monoclinic strontium zinc tungstate (biaxial ε_∥ = +1.5%, (001) plane) was studied in PBE, where its volume equals 13.1 Å³ per atom. When unstrained Sr2ZnWO6 (P21/c) is measured, the volume is 12.52 Å³/atom (diffraction).
Within PBEsol, OICl (R-3, #148) is found to have a volume of 25.4 Å³ per atom.
Within PBEsol, Ba3Mo2O7 (I4/mmm, #139) is found to have a ΔH_f of -2.54 eV per atom.
NaBaIn3P4 (P-43m, #215) was studied in MACE-MPA-0+D3(BJ) (machine-learned potential), where its lowest optical-branch frequency at the BZ center (negative for an imaginary mode) equals 49.58 cm-1.
Within PBE, NbCrGe (P-62m, #189) (+1.5% [0001] uniaxial strain) is found to have an electronic DOS in a window of about ±0.2 eV centered on the Fermi energy of 0.586 states/eV per atom.
Within r2SCAN, Zr3TiSe8 (Amm2, #38) is found to have a volume of 27.5 Å³ per atom.
InGa3S4 (P3m1, #156) (-1.5% [1-100] uniaxial strain) was studied in PBE+D3(BJ), where its unit-cell parameter a equals 3.630 angstrom, its unit-cell edge length c equals 15.65 angstrom, its density equals 4.164 g/cm^3, its average nearest-neighbor distance equals 2.391 angstrom, its minimum first-shell coordination distance d_min of Ga equals 2.359 angstrom and its first-shell Ga bond distance (max.) equals 2.616 angstrom.
Within PBE+D3(BJ), MoW3S8 (R3m) (-2.25% biaxial strain in the (0001) plane, other dimensions held) is found to have a lowest optical-branch frequency at the BZ center (negative for an imaginary mode) of 138.5 cm-1, an average high-frequency dielectric constant of 12.12 and an orientationally averaged refractive index in the long-wavelength limit of 3.481.
Within B3LYP, Pb2SnTiO6 (Imm2, #44) is found to have a calculated minimum direct band gap of 4.439 eV.
Within LDA, fluorite-type tin dioxide (Fm-3m, #225) is found to have an isotropic shear modulus μ (Hill approximation) of 70.82 GPa, a VRH-averaged elastic modulus E of 192.3 GPa, an elastic modulus C11 of 539.0 GPa and an elastic modulus C44 of 21.97 GPa. Experimentally, SnO2 (P42/mnm) has a Young's modulus of 263 GPa (298 K). Experimentally, SnO2 (cassiterite (rutile structure), P42/mnm) has a shear modulus of 101.8 GPa (298 K, isotropic average).
Within LDA, a 2D sheet of VSnS4 (in-plane ε_xx = ε_yy = +0.75%) is found to have a magnetic moment per atom of 0.04 μB per atom.
Ti2IrCu (P21/m, #11) was studied in PET-OMat-S (machine-learned potential), where its ΔH_f equals -0.38 eV per atom.
Ag5CuSn2 (Pmm2, #25) (biaxial ε_∥ = -2%, (010) plane) was studied in vdW-DF-cx, where its volume equals 17.5 Å³ per atom.
Within GW (G0W0 from PBEsol), scandium oxysulfide (Sc2O2S) (P63/mmc, #194) is found to have a calculated minimum direct band gap of 4.174 eV.
Within r2SCAN, AgIn (P-6m2, #187) is found to have a calculated E_gap of 0.00 eV.
TaNb3Bi4 (Pmm2) (at 3 GPa) was studied in WC, where its volume equals 22.3 Å³ per atom.